First-principles data

When CdMgZnO3 [P1] is calculated with DFT (LDA) (remark: doubtful: it includes the strain energy of another functional's geometry), the formation energy is -1.90 eV/atom.
When trigonal BaSi2 [P-3m1, No. 164] is calculated with RPBE (remark: doubtful: it includes the strain energy of another functional's geometry), the formation energy is -0.32 eV/atom. When BaSi2 (Pnma) is measured, the formation enthalpy is -36.6 kcal/mol (298 K).
We ran PET-MAD-S 1.6 (machine-learned potential) on BaCsI3 [Pnma, No. 62] (remark: doubtful: a label or description may not fit the structure that was computed) and found that its formation energy is -2.14 eV/atom.
When TaVH [Cm] is calculated with PET-OMat-S (machine-learned potential), the formation energy is -0.14 eV/atom.
When InAlPSb [Pm] is calculated with PBEsol+D3(BJ) (remark: doubtful: it includes the strain energy of another functional's geometry), the formation energy is -0.08 eV/atom.
When As2Ir2La [P4/nmm, No. 129] is calculated with PW91 (remark: doubtful: it includes the strain energy of another functional's geometry), the formation energy is -0.80 eV/atom.
When NbS4W [C2/m, No. 12] is calculated with DFT (LDA) (remark: doubtful: it includes the strain energy of another functional's geometry), the formation energy is -1.22 eV/atom.
When Cu3Pt [Pm-3m] is calculated with SCAN (remark: doubtful: it includes the strain energy of another functional's geometry), the formation energy is -0.18 eV/atom. When it is measured, the formation enthalpy is -43.19 kJ/mol (powder, direct synthesis calorimetry).
We ran PET-OMat-S+D3(BJ) (machine-learned potential) on Cd3SeTe2 [P31m, No. 157] and found that its formation energy is -0.41 eV/atom.
We ran DFT (LDA) on Al2As3Ga2Sb [R3m, No. 160] (remark: doubtful: it includes the strain energy of another functional's geometry) and found that its formation energy is -0.32 eV/atom.
We ran vdW-DF-C09 on GeNiTi [Pnma, No. 62] (remark: doubtful: it includes the strain energy of another functional's geometry) and found that its formation energy is -0.70 eV/atom.
We ran DFT-PBE on monoclinic CrO4Sr (remark: doubtful: it includes the strain energy of another functional's geometry) and found that its formation energy is -2.38 eV/atom. Experiment gives it a formation enthalpy of -1435 kJ/mol, or -2.479 eV/atom (monoclinic).
When RuTi [Pm-3m, No. 221] is calculated with DFT (r2SCAN) (remark: doubtful: it includes the strain energy of another functional's geometry), the formation energy is -0.81 eV/atom. Experiment gives it a formation enthalpy of -154 kJ/mol (by calorimetry).
When K3NaO8SeTe [P3m1, No. 156] is calculated with DFT (LDA) (remark: doubtful: it includes the strain energy of another functional's geometry), the formation energy is -1.63 eV/atom.
When CdLi [Fd-3m, No. 227] is calculated with DFT (LDA), the formation energy is -0.30 eV/atom.
We ran DFT (r2SCAN) on O3Sc2 [R-3, No. 148] (remark: doubtful: it includes the strain energy of another functional's geometry) and found that its formation energy is -3.79 eV/atom. Measurements on O3Sc2 (Ia-3) find a formation enthalpy of -1908.7 kJ/mol, or -3.9565 eV/atom (298 K).
We ran DFT-PBE on Cu2OSe [P-4m2, No. 115] and found that its formation energy is -0.29 eV/atom.
We ran MACE-MPA-0 (machine-learned potential) on C2SiTa [R3m, No. 160] and found that its formation energy is 0.05 eV/atom.
We ran DFT (LDA) on Hg2STe [R3m, No. 160] (remark: doubtful: it includes the strain energy of another functional's geometry) and found that its formation energy is -0.14 eV/atom.
When Mo2TaW2 [I4/mmm, No. 139] is calculated with DFT-PBE, the formation energy is -0.08 eV/atom.
When As2I2MoTa [Cm, No. 8] is calculated with MACE-MPA-0 (machine-learned potential) (remark: doubtful: it includes the strain energy of another functional's geometry), the formation energy is -0.02 eV/atom.
When O6SbSr2V [Fm-3m, No. 225] is calculated with DFT-PBEsol, the formation energy is -2.43 eV/atom.
When delta-Al3Ni2 [P-3m1] is calculated with PW91, the formation energy is -0.61 eV/atom. In experiments on it, the formation enthalpy is -282.42 kJ/mol (298 K).
We ran DFT (r2SCAN) on N2ScY [P4/mmm, No. 123] (remark: doubtful: it includes the strain energy of another functional's geometry) and found that its formation energy is -2.03 eV/atom.